Simulation summary

| Formula | Symmetry | System | Functional | Remark | Result | expt. |
|---|---|---|---|---|---|---|
| ZrPt | Pm-3m | - | DFT (PBE) | - | crystallographic density Dx 12.63 g cm⁻³; nearest-neighbor distance averaged over all atoms 2.902 Å; a 3.351 Å; ⟨d⟩ from the Zr site to its 8 NNs 2.902 Å | a = 3.31 Å |
| GeTiO3 | Pm-3m, No. 221 | - | DFT (PBE) | - | ν (Hill average) 0.301; vL (polycrystal) 7.795 km/s; polycrystalline transverse sound velocity 4.161 km/s; Debye temperature ΘD from the average sound velocity 609.5 K | - |
| PtPdNi2Ge4 | Pm | - | DFT (PBEsol) | - | a 5.519 Å; unit cell dimension b 3.566 Å; c 5.962 Å; crystallographic density Dx 10.04 g cm⁻³; nearest-neighbor distance averaged over all atoms 2.412 Å; cell angle beta (conventional cell) 90.02 deg | - |
| L10 TiGa | P4/mmm | -1.2% biaxial strain in the (001) plane | DFT (PBEsol) | - | a 2.746 Å; c 3.946 Å; crystallographic density Dx 6.561 g cm⁻³; nearest-neighbor distance averaged over all atoms 2.746 Å; minimum first-shell distance around Ga 2.746 Å; distance from Ga to its farthest first-shell neighbor 2.768 Å | - |
| SnGe2N4 | Pm, No. 6 | -1.5% uniaxial deformation along [100] | MACE-MPA-0 (machine-learned potential) | - | E_strained − E_unstrained 0.983 meV/atom; stress along the uniaxial loading direction (positive for tension) -1.474 GPa | - |
| cubic perovskite rubidium lead trichloride | - | pressure: 1 GPa | DFT (r2SCAN) | - | conduction-band effective mass 0.26 m_e | - |
| Th2Ag | I4/mcm, No. 140 | in the Th2In lattice | SevenNet-l3i5 (machine-learned potential) | without LO-TO splitting | highest phonon wavenumber at q = 0 (without LO–TO splitting) 120 cm-1 | - |
| Cs2Fe3ZrF12 | R-3m, No. 166 | - | PET-OMat-S (machine-learned potential) | - | arithmetic mean of the Voigt and Reuss shear moduli 15.90 GPa; Hill-averaged Young's modulus 40.74 GPa; stiffness matrix element C11 52.71 GPa; stiffness matrix element C12 24.66 GPa; stiffness matrix element C13 17.28 GPa; stiffness matrix element C33 55.92 GPa | - |
| titanium orthosilicate | F-43m, No. 216 | in the ZrSiO4 lattice | DFT (PBE) | - | calculated Eg^dir 3.542 eV | - |
| Nb7Pt6 | R-3m, No. 166 | - | DFT (r2SCAN) | - | volume per atom 17.0 A^3/atom | - |
| ScTaC2 | P6_3/mmc, No. 194 | - | DFT (PBEsol) | - | density of electronic states g(E) within roughly 0.2 eV on either side of the Fermi level 0.143 states/eV per atom | - |
| HfSn3S4Se4 | - | 2D sheet | HSE06@PBE | doubtful | electron affinity χ 5.55 eV | - |
| SrB2SnO6 | R-3 | on the lattice of CaB2SnO6 | DFT (PBE) | without LO-TO splitting | highest phonon wavenumber at q = 0 (without LO–TO splitting) 1249 cm-1 | - |
| TiZrGe2 | P-6m2, No. 187 | - | DFT (PBEsol) | - | volume per atom 17.4 A^3/atom | - |
| hexagonal diamond elemental silicon | P6_3/mmc, No. 194 | +2.4% uniaxial deformation along [0001] | modified Tersoff (force field) | - | volume per atom 20.4 A^3/atom | unstrained Si (Fd-3m): volume = 20.02 Å³/atom (298 K, diffraction) |
| AlCo | Pm-3m | on the lattice of HfCo | DFT (r2SCAN) | - | density of electronic states g(E) within roughly 0.2 eV on either side of the Fermi level 1.005 states/eV per atom; mean Fermi speed 3.429 10⁵ m/s; electron spin polarization in an energy window around EF -67.13 %; maximum site-projected spin moment 1.363 μ_B | - |